Computed values

## L12 NbRh3, (311) slab, 7.0 Å thick film
LDA results
remark: doubtful: it includes the strain energy of another functional's geometry
surface energy γ: 3.41 J/m2

## trigonal B3N2As (space group P3m1), neutral interstitial N, 48-atom host supercell, chemical potentials taken from the elemental phases
r2SCAN results
formation energy: 1.91 eV

## rhombohedral CsK2InCl6 (space group R3), K-site Sr (site 2 of 2), 1 in every 6 substituted
r2SCAN+D3(BJ) results
net μ_spin per cell: 1 Bohr magnetons
highest spin magnetic moment among all atomic sites: 0.358 Bohr magnetons

## tetragonal Zr2Pd9Zn (space group P4/mmm), Pd-site Fe (site 4 of 4), 1 in every 36 substituted
PBEsol results
a-axis lattice constant: 3.940 Å
c-axis lattice parameter: 11.72 Å
doped-site bond distance d_avg, averaged over the 12 nearest neighbours: 2.746 Å
relative variation of the volume per atom: -0.238 %

## trigonal ordered Cd0.5Hg0.5S0.25Se0.75 (space group P3m1), (11-20) slab, 4.3 Å thick film
MACE-MPA-0 (machine-learned potential) results
surface energy γ: 0.13 J/m2

## triclinic ordered FeSbSe0.25S0.75 (space group P1)
MACE-MPA-0 (machine-learned potential) results
polycrystalline shear wave velocity: 3.333 km/s
θ_D^el: 427.5 K

## AsSe2 (space group C2/m), sheet, 5 layers
rVV10 results
EA: 4.66 eV

## Sn5Ge4Si3 (space group Cm), Tl substituting for Sn (next to 1 Ge and 3 Sn), 1 in 15
HSE06 results
remark: doubtful: it includes the strain energy of another functional's geometry
substitution energy: 0.83 eV

## rhombohedral VW8Mo4 (space group R-3m), (10-11) slab, 11.4 Å thick film
GAM results
remark: doubtful: it includes the strain energy of another functional's geometry
surface energy γ: 4.46 J/m2

## CdHg5S6 (space group P1), Ag substituting for Cd, 1 in 4
rVV10 results
net μ_spin per cell: 0.976 Bohr magnetons
highest spin magnetic moment among all atomic sites: 0.174 Bohr magnetons

## monoclinic SnZrBr6 (space group C2/m), two-dimensional structure, N = 2 layers
HSE06+D3 results
cleaving energy: 0.14 J/m2

## monoclinic NbTi2Sn2S10 (space group C2/m)
MVS results
density of states N(E) averaged over approximately E_F ± 0.4 eV: 0.252 states/eV per atom

## hexagonal ZrSe2 (space group P-6m2), two-dimensional structure, N = 3 layers
LDA results
EA: 5.86 eV
observed: ZrSe2 (P-3m1): electron affinity = 5.02 eV ((001) face, photoemission threshold minus known band gap)

## hexagonal Ba5Al5P (space group P-6m2), neutral Ba vacancy (9-fold site), 44 atoms/cell
PBEsol results
density of states N(E) averaged over approximately E_F ± 0.4 eV: 0.387 states/eV per atom

## Hf4GaAlN2 (space group P-6m2), neutral Al vacancy, 32-atom cell
r2SCAN results
mean outward relaxation of the nearest neighbours around the defect: -0.015 Å
maximum host-atom displacement: 0.062 Å

## PbHg4Se5 (space group Imm2)
LDA results
calculated band gap: 0.60 eV

## tetragonal MgYPt2 (space group P4/mmm), (110) slab, 4.9 Å thick film
HSE12+SOC results
remark: doubtful
work function φ: 3.53 eV

## tetragonal Ca2Sc2Sb2P (space group I4/mmm), (100) slab, 4.8 Å thick film
HSE06 results
calculated band gap: 0.00 eV

## PdTeSe (space group P21/m), (010) surface, 11.7 Å film
PBEsol results
calculated band gap: 0.00 eV

## orthorhombic MgVO3 (space group Cmcm)
SevenNet-0 (machine-learned potential) results
Voigt–Reuss–Hill shear modulus: 24.90 GPa
Young's modulus E in the Hill approximation: 68.99 GPa
Poisson's ratio from the Hill-averaged bulk and shear moduli: 0.386

## tetragonal La2Y4Sn3O2 (space group I4/mmm), (101) slab, 9.1 Å thick film
r2SCAN results
surface energy γ: 1.01 J/m2

## orthorhombic Cu9AlIn2 (space group Immm)
HSE06 results
remark: doubtful: it includes the strain energy of another functional's geometry
energy of mixing ΔE_mix (reference states: Cu3Al and Cu3In, both in space group Fm-3m): -0.560 meV atom⁻¹

## orthorhombic CaFe2Al3 (space group Cmcm), neutral N at an interstitial site, 24 atoms/cell
HSE06 results
density of states N(E) averaged over approximately E_F ± 0.4 eV: 0.310 states/eV per atom
spin polarization around the Fermi energy: -7.93 %
net μ_spin per cell: 17.68 Bohr magnetons
highest spin magnetic moment among all atomic sites: 2.558 Bohr magnetons

## tetragonal YScIn2N4 (space group I-4m2)
PBEsol results
Voigt–Reuss–Hill shear modulus: 101.8 GPa
Young's modulus E in the Hill approximation: 256.7 GPa
c11: 284.9 GPa
c12: 104.1 GPa
c13: 132.3 GPa

## orthorhombic IrBiS (space group Pca2_1), (100) slab, 9.2 Å thick film
rVV10 results
work function φ: 4.74 eV

## tetragonal BaZnAlSi2 (space group I-4m2), (100) slab, 4.4 Å thick film
r2SCAN results
calculated band gap: 0.00 eV

## Ni5Ag3 (space group Fmmm)
PBEsol results
formation energy: 0.26 eV atom⁻¹

## SnGe3O8 (space group C2), Ga substituting for Ge (site 2 of 2), 1 in 6
PBEsol results
net μ_spin per cell: 1 Bohr magnetons
highest spin magnetic moment among all atomic sites: 0.171 Bohr magnetons

## monoclinic Zr2TiSn2Se10 (space group C2/m), two-dimensional structure, N = 2 layers
HSE06+D3 results
average nearest-neighbour interatomic distance: 2.629 Å
distance between the outermost atomic planes: 9.790 Å
mean spacing of neighbouring layers: 6.362 Å

## Cu2InBS4 (space group I-4), As substituting for S, 1 in 20
r2SCAN results
net μ_spin per cell: 1 Bohr magnetons
highest spin magnetic moment among all atomic sites: 0.151 Bohr magnetons

## orthorhombic ordered In0.25Ga0.5Al0.25As (space group Pmm2)
evGW@r2SCAN results
calculated maximum bandgap in the neighbourhood of the Fermi energy: 1.360 eV
calculated highest occupied to lowest unoccupied eigenvalue gap: 1.360 eV

## tetragonal ScPd5Si (space group P4/mmm), Si-site Ni, 1 in every 4 substituted
PBEsol results
substitution energy: 3.90 eV